Calculated properties

Calculations on Sn4GeSiO8 (space group P3m1) with GGA-PBEsol (remark: doubtful) yield an electron effective mass of 0.87 m_0.
Calculations on O8 Si3 Sn1 (space group P3m1, #156) with r²SCAN yield a calculated density of 2.366 g/cc, a mean nearest-neighbour distance of 1.627 Å, a unit cell dimension a of 5.423 Å, a c-axis lattice parameter of 9.120 Å and an average nearest-neighbor distance at the 4-coordinate Sn site of 1.879 Å.
Calculations on a nanosheet of HfS₂ (hafnium disulfide) with GLLB-SC yield a theoretical band gap Eg of 2.29 eV.
With DFT-LDA, we obtain for Cr₂O₃ (chromium(III) oxide) (space group R3̄c, #167) (+1.2% shear strain between [11-20] and [1-100]) a net spin moment of 0.00 μB/atom.
With rev-vdW-DF2, we obtain for h-boron nitride (-0.8% uniaxial strain along [11-20]) a mean transverse normal strain of 0.068 %.
With GGA-PBEsol, we obtain for elpasolite cesium sodium lanthanum chloride a unit cell dimension a of 10.90 Å, a calculated density of 3.280 g/cc and a mean nearest-neighbour distance of 2.945 Å. In experiments on Cs2NaLaCl6 (Fm-3m), a = 10.992 Å (X-ray powder diffraction). In experiments on Cs2NaLaCl6 (elpasolite, Fm-3m), the density is 3.26 g/cm³ (single crystal, Ce-doped).
With HSE, we obtain for Ge8 S3 Se5 (space group C2/m, #12) a theoretical band gap Eg of 0.15 eV.
With GGA-PBE, we obtain for L1₂-ordered AgPt₃ (-4.5% uniaxial strain along [001]) a volume per atom of 15.9 Å3/atom. Experimentally, unstrained AgPt3 (Pm-3m) has a volume of 14.83 Å³/atom (diffraction).
With GGA-PBE, we obtain for O6 Ru1 Sr2 Ti1 (space group I4/m, #87) a unit cell dimension a of 5.576 Å, a c-axis lattice parameter of 7.912 Å, a calculated density of 5.673 g/cc and a mean nearest-neighbour distance of 2.111 Å.
Calculations on CuSe₂O₅ (copper diselenite) (space group C2/c, #15) (-1.5% biaxial strain in the (010) plane) with rev-vdW-DF2 (remark: not the ground state; doubtful: the smearing may have much effect on the result) yield a net spin moment of 0.12 μB/atom.
With GGA-PBE, we obtain for Ba1 F2 O2 Sn1 (space group R3m, #160) a calculated density of 5.944 g/cc, a mean nearest-neighbour distance of 2.225 Å, a unit cell dimension a of 3.951 Å, a c-axis lattice parameter of 20.21 Å and an avg. 1NN shell distance (Sn site) of 1.997 Å.
Calculations on B1 Ga1 N3 Sc1 (space group Amm2, #38) with rVV10 yield a calculated density of 3.965 g/cc, a mean nearest-neighbour distance of 1.703 Å, a unit cell dimension a of 5.552 Å, a b lattice parameter of 2.951 Å, a c-axis lattice parameter of 17.13 Å and an average nearest-neighbor distance at the 3-coordinate Sc site of 2.033 Å.
Calculations on Hf1 S8 Zr3 (space group P4̄3m, #215) with GGA-PBE yield a theoretical band gap Eg of 0.97 eV.
Calculations on VO₂ (vanadium dioxide) (space group Pnma, #62) with MACE-MPA-0 (machine-learned potential) (remark: doubtful: it relaxed to a cell whose proportions differ from the given one's by over 8%) yield a total energy with respect to the C2/m structure of 30.67 meV per atom.
Calculations on CoNi2Cu (space group P2/m) with GGA-PBE (remark: doubtful: it includes the strain energy of another functional's geometry) yield an enthalpy of formation of 0.09 eV atom⁻¹.
With GGA-PBE, we obtain for F1 Mn2 N1 (space group R3̄m, #166) (remark: not the ground state) a net spin moment of 1.50 μB/atom.